Simulation summary

crystal  space group  system  measured  functional  result
GeNb2O6  C2/c  N_{O}  -  r²SCAN, against HSE06's band edges  donor level below the CBM 1.70 eV; acceptor level above the VBM 1.03 eV; deepest defect transition level, from the nearer of the VBM and CBM 1.03 eV; defect PL peak position 0.95 eV; classical barrier for nonradiative carrier capture 0.25 eV
Ca4Cu3Zn2P5  P63/mmc  -  -  r²SCAN+rVV10  magnetic moment 0.00 Bohr magnetons per atom
Bi8IrSi7O28  P1  -  -  HSE06  theoretical smallest direct band-gap energy Eg,dir 2.26 eV
LaGa2 intermetallic  P6/mmm  (10-11) facet  -  r2SCAN  surface energy per unit area 0.99 J/m²
wurtzite-derived Zn2PN3  -  -  -  r2SCAN  calculated density 5.40 g/cm³; E_hull (compound itself excluded from the hull) -202 meV per atom; E_coh 4.00 eV per atom
Cu2HgSnSe2S2  C2  -  -  HSE06  theoretical energy band gap 0.53 eV
AlSiCN  P3m1  -  -  r2SCAN  elastic shear modulus 160 GPa; elastic modulus 385 GPa
Zr5Sb3P(10-10)  P63/mcm  -  -  r2SCAN  surface energy per unit area 1.21 J/m²
BiSbS3(201)  Pnma  -  -  r²SCAN+rVV10  surface energy per unit area 0.36 J/m²
iron cobalt boride Fe2Co21B6  Fm-3m  -  -  r2SCAN  largest site-resolved magnetic moment 3.14 Bohr magnetons; spontaneous magnetization 1.52 T; magnitude of the spin polarization at the Fermi level 60 %; E(lowest non-FM order) − E(FM) 25 meV per magnetic atom
Au2Zn  I4/mmm  -  -  r2SCAN  elastic shear modulus 17 GPa; elastic modulus 48 GPa
FeSi-type RuSi  P213  -  band gap = 0.31 eV (activated resistivity)  HSE06 with spin-orbit coupling  HSE06 band gap including spin-orbit coupling 0.65 eV; VB-edge spin splitting Δv from HSE06 114 meV; CB-edge spin splitting Δc from HSE06 67 meV; ΔE_valley (VBM, HSE06) 114 meV; offset of the smallest direct gap above the band gap from the HSE06 hybrid functional with spin-orbit interaction 0.11 eV
yttrium magnesium germanide YMgGe  P-62m  -  -  LDA  E_form -0.67 eV per atom
Fe8PtGa7Te8O48  P312  -  -  HSE06  E_form -1.34 eV per atom
BaGeO3  P63/mmc  -  -  r²SCAN+rVV10  volume per atom 13.9 Å³ per atom
magnesium indium selenide Mg3In2Se6  R-3m  -  -  G0W0 with spin-orbit coupling  theoretical energy band gap 1.97 eV